{"compound": "GeSiO₄", "space_group": "C2", "system": "-3% biaxial strain in (001), no Poisson relaxation", "method": "GLLB-SC", "calculated direct gap Eg,dir [eV]": 7.718}
{"compound": "strontium aluminum tantalum oxide Sr₂AlTaO₆", "space_group": "P4/mmm", "system": "(110) in-plane biaxial strain of +0.75%", "method": "DFT (r2SCAN)", "calculated direct gap Eg,dir [eV]": 2.016}
{"compound": "ScNi₂ intermetallic", "space_group": "Fd3̄m", "system": "(001) in-plane biaxial strain of -0.5%", "method": "DFT-PBEsol", "volumetric mass density [g/cm³]": 6.851, "⟨dNN⟩ [Å]": 2.536, "shortest bond length from Ni to its first coordination sphere [Å]": 2.397, "maximum distance from Ni to its first-shell neighbors [Å]": 2.409, "strain perpendicular to the (001) plane [%]": 0.547}
{"compound": "GdAlO3 perovskite", "space_group": "Pnma", "method": "PBE+U", "max. atomic spin moment ms [μ_B]": 6.840, "observed": "ordered moment = 6.1 μB (for Gd, below 0.83 of the Néel temperature, neutron diffraction)"}
{"compound": "Sn3C3Si2", "space_group": "P3m1", "method": "PET-OMAD-S (machine-learned potential)", "remark": "doubtful: it relaxed to a cell whose proportions differ from the given one's by over 8%", "ΔHf [eV atom⁻¹]": 0.56}
{"compound": "zirconium vanadium nitride Zr₃VN₄", "space_group": "Pm3̄m", "method": "DFT-PBE", "density of states N(E) averaged over approximately EF ± 0.4 eV [states/eV per atom]": 0.285, "max. atomic spin moment ms [μ_B]": 1.675}
{"compound": "gamma′-Ni3Al", "space_group": "Pm-3m", "method": "DFT (r2SCAN)", "net magnetization [μB per atom]": 0.22, "observed": "net moment = 0.0563 μB/atom (at a low temperature)"}
{"compound": "CoAgAl₂ intermetallic", "space_group": "P4/mmm", "system": "-3% biaxial strain in (001), no Poisson relaxation", "method": "DFT-PBEsol", "calculated band-gap energy [eV]": 0.00}
{"compound": "CdPb₃SeTe₃", "space_group": "Pmmm", "system": "uniaxial strain ∥ [010]: -1.2%", "method": "DFT-PBEsol", "remark": "doubtful", "strain energy Es [meV/atom]": 1.807}
{"compound": "MnP-type NiSi", "space_group": "Pnma", "method": "DFT-PBE", "volume [Å^3/atom]": 12.2, "observed": "volume = 12.09 Å³/atom (diffraction)"}
{"compound": "cadmium iron oxide CdFe₂O₄", "space_group": "I4₁/amd", "system": "shear strain of +4.5% between the [110] and [001] directions", "method": "DFT (r2SCAN)", "max. atomic spin moment ms [μ_B]": 4.081, "strain energy Es [meV/atom]": 5.311, "stress in shear [GPa]": 3.191}
{"compound": "Cu3Ti-type SnCu₃", "system": "uniaxial strain ∥ [001]: -1%", "method": "BLYP", "volume [Å^3/atom]": 15.6, "observed": "unstrained SnCu3 (Pmmn): volume = 14.05 Å³/atom (diffraction)"}